DFT results

| formula | symmetry | system | method | atomic volume [A^3/atom] | measured |
|---|---|---|---|---|---|
| RbCuC2 | P42/mmc, tetragonal | - | GGA-PBEsol | 24.3 | volume = 25.13 Å³/atom (diffraction) |
| BaAg2SiSe4 | I-42m | +1% biaxial strain in the (001) plane | MS-B86bl | 27.1 | - |
| LaGaAl | Amm2, orthorhombic | - | GGA-PBEsol | 23.8 | - |
| In2B3As4Sb | Cm, monoclinic | - | GGA-PBEsol | 19.2 | - |
| PtPdSi | P4/nmm, tetragonal | - | r2SCAN+rVV10 | 14.4 | - |
| TiZnBi | I4/mmm, tetragonal | - | AM05 | 19.8 | - |
| AlB2-type manganese diboride | P6/mmm, hexagonal | - | r²SCAN | 7.9 | volume = 7.93 Å³/atom (diffraction) |
| AgInTe2 | I-42m | +0.5% biaxial strain in the (110) plane | PET-MAD-S 1.6 (machine-learned potential) | 34.6 | unstrained AgInTe2 (I-42d): volume = 33.02 Å³/atom (diffraction) |